DFT (PBE) predicts that hexagonal Mg2Hf3O8 (P6_3mc, #186) has a cell volume per atom of 13 Å³/atom.
MACE-MPA-0 (machine-learned potential) gives orthorhombic BaSrTi2O6 (Amm2, #38) a cell volume per atom of 13 Å³/atom.
DFT (PBEsol) gives monoclinic ScGaAl2N4 (Cm, #8) (+1.6% biaxial strain in the (010) plane) a cell volume per atom of 12 Å³/atom.
PET-OMat-S (machine-learned potential) gives cubic ZnPb3 (Fm-3m, #225) a cell volume per atom of 29 Å³/atom.
In experiments on InN (P63mc), the volume is 15.39 Å³/atom (diffraction). DFT (PBEsol) gives zinc-blende InN a cell volume per atom of 16 Å³/atom.
PET-OMat-S (machine-learned potential) gives Y2CdS4 thiospinel (+3% biaxial strain in the (001) plane) a cell volume per atom of 26 Å³/atom.
DFT (PBEsol) gives Cd2Zn2S3Se (P3m1) (+0.5% biaxial strain in the (0001) plane) a cell volume per atom of 23 Å³/atom.
DFT (PBEsol) gives ScIn2GaO6 (R3) a cell volume per atom of 12 Å³/atom.
DFT (r2SCAN) gives monoclinic Pt2Ni2SiGe3 (Pm, #6) (+3% biaxial strain in the (010) plane) a cell volume per atom of 15 Å³/atom.
DFT (PBE) predicts that NbMo3N4 (P-6m2) (P-6m2 order with 12% unlike pairs) has a cell volume per atom of 10 Å³/atom.
Experimentally, Sb (R-3m) has a volume of 30.20 Å³/atom (diffraction). DFT (PBEsol) predicts that rhombohedral Sb has a cell volume per atom of 30 Å³/atom.
Experiment gives unstrained MgO (Fm-3m) a volume of 9.35 Å³/atom (300 K, diffraction). DFT (PBE) gives MgO (Fm-3m) (+0.8% biaxial strain in the (111) plane) a cell volume per atom of 10 Å³/atom.
PET-OMat-S (machine-learned potential) predicts that tetragonal La2Mn3AuSi4 (P-4m2, #115) has a cell volume per atom of 18 Å³/atom.
DFT (PBE) gives orthorhombic ordered Sn0.5Ge0.5N (Ima2, #46) (-3% biaxial strain in the (010) plane) a cell volume per atom of 14 Å³/atom.
DFT (r2SCAN) gives tetragonal Ti4Rh5Ni (P4/mmm, #123) a cell volume per atom of 14 Å³/atom.
DFT (LDA) predicts that monoclinic TiTaAl6 (C2/m, #12) has a cell volume per atom of 15 Å³/atom.
DFT (PBE) gives MgZnSe2 (P3m1) a cell volume per atom of 25 Å³/atom.
DFT (r2SCAN) gives trigonal Cu2GaAlO4 (P-3m1, #164) (+3% biaxial strain in the (0001) plane) a cell volume per atom of 11 Å³/atom.
When unstrained WO3 (P21/c) is measured, the volume is 13.24 Å³/atom (diffraction). DFT (PBEsol) gives cubic WO3 (Pm-3m, #221) (-0.75% biaxial strain in the (001) plane) a cell volume per atom of 13 Å³/atom.
PBE+U predicts that tetragonal CdCr4O9 (P4/n, #85) has a cell volume per atom of 12 Å³/atom.
DFT (r2SCAN) gives hexagonal HfWN2 (P-6m2, #187) (+2.4% biaxial strain in the (0001) plane) a cell volume per atom of 11 Å³/atom.
rigid-ion Morse (force field) gives Ca2ZrSnO6 (P4/mmm) (at 5 GPa) a cell volume per atom of 13 Å³/atom.
PET-OMat-S (machine-learned potential) gives monoclinic Sn4Si4C5Ge3 (Pm, #6) (-2.25% biaxial strain in the (100) plane) a cell volume per atom of 17 Å³/atom.
When CdSiO3 (P21/c) is measured, the volume is 12.62 Å³/atom (293 K, diffraction). DFT (PBEsol) predicts that rhombohedral CdSiO3 (R-3c, #167) has a cell volume per atom of 9 Å³/atom.